Calculated properties

Ni2In3 (space group P-3m1), V substituting for Ni, 1 in 12
functional: r2SCAN+rVV10
density of states within about 0.4 eV of the Fermi level: 0.382 states/eV per atom
spin polarisation near the Fermi level: 7.33 %
largest spin moment on one atom: 2.540 μB

In2S3 (space group Imm2)
functional: DFT (r2SCAN)
volume: 26.8 Å³/atom
expt.: In2S3 (R-3c): volume = 21.83 Å³/atom (diffraction)